Computed values

* CuTaO$_3$ (C2/m): r²SCAN calculated minimum direct energy gap 1.73 eV; vs lab value: CuTaO3 (R-3c): band gap 2.23 eV (powder, diffuse reflectance)
* NaLiBe$_2$N$_2$ (P$\bar{1}$): r²SCAN+rVV10 calculated minimum direct energy gap 2.58 eV
* CsAu$_2$Sb (P6$_2$22): HSE calculated minimum direct energy gap 1.90 eV, density ρ 5.79 g/cm³, decomposition energy ΔE$_d$ (compound minus competing phases) -59 meV per atom
* Cs2ZnSiTe4 (C2): r²SCAN calculated minimum direct energy gap 2.08 eV
* Rb2AsTe3 (P-1): r²SCAN+rVV10 calculated minimum direct energy gap 0.63 eV
* matlockite-type bismuth oxide bromide: HSE calculated minimum direct energy gap 3.29 eV; vs lab value: smallest direct gap 3.0 eV (293 K, optical absorption)
* calcium hexafluorotitanate (Imma): HSE calculated minimum direct energy gap 5.02 eV
* CsBr$_2$F (P4/mmm): HSE calculated minimum direct energy gap 3.15 eV
* Ra$_2$LuNbO$_6$ (Fm$\bar{3}$m): HSE calculated minimum direct energy gap 4.54 eV
* Cs9GdTe8 (I-4): GGA-PBE calculated minimum direct energy gap 1.12 eV
* RbMoReAs2 (Amm2): HSE calculated minimum direct energy gap 0.67 eV
* KBaNbO$_4$ (C2/m): HSE calculated minimum direct energy gap 5.80 eV